Simulation summary

Tersoff (force field) gives ordered Si0.5Ge0.5 (P3m1, trigonal) (under uniaxial strain of +2% in the [0001] direction, other dimensions fixed) (remark: without LO-TO splitting) a highest optical phonon frequency at Γ of 492 1/cm. In the lab, Si0.5Ge0.5 (diamond-type random alloy, Fd-3m) shows a highest zone-centre phonon of 490 cm⁻¹ (film, 300 K, Raman scattering). DFT (PBEsol) predicts that BaCaTi2O6 (I-42m) (+2.4% biaxial strain in the (100) plane) has a mean in-plane normal stress in the tension-positive convention of 8.171 GPa. PET-MAD-S 1.6 (machine-learned potential) gives CuInTe2 (copper indium telluride) (I-42d, tetragonal) (+1.5% biaxial strain parallel to (110)) a V/N of 30.8 Å3/atom. Measurements on unstrained CuInTe2 (I-42d) find a volume of 29.33 Å³/atom (diffraction). DFT (r2SCAN) predicts that C40 VSi2 (P6422) (-1.5% biaxial strain in the (10-10) plane) has a unit-cell edge length c of 6.226 Å, a density ρ of 4.866 g cm⁻³, a ⟨dNN⟩ of 2.440 Å, a shortest V–X distance (X in the first shell) of 2.457 Å, a longest V–X distance (X = first-shell neighbor) of 2.668 Å and a strain perpendicular to the (10-10) plane of 0.537 %. In the lab, unstrained VSi2 (CrSi2 type, P6222) shows a density of 4.71 g/cm³ (X-ray density). In the lab, unstrained VSi2 (P6222) shows a = 4.571, c = 6.372 Å. DFT (PBE) gives ordered Ga0.25Al0.75N (P-43m, cubic) (-2% biaxial strain parallel to (001)) an E(ε) − E(0) of 7.931 meV atom⁻¹ and a mean in-plane normal stress in the tension-positive convention of -5.745 GPa. DFT (r2SCAN) predicts that tetrataenite (FeNi) has a magnetic moment per atom of 1.74 Bohr magnetons per atom. When FeNi (alloy, Fm-3m) is measured, the saturation moment per atom is 1.64 μB (magnetic induction). LAK predicts that Ba2SbVO6 (P4/mmm, tetragonal) (spin-restricted) (remark: doubtful: it includes the strain energy of another functional's geometry) has an energy relative to the ferromagnetically initialized configuration of 738.7 meV per V atom. mBJ gives CaMgSnO4 (I4mm) (remark: doubtful) a hole effective mass (harmonic mean over directions) of 1.596 m0.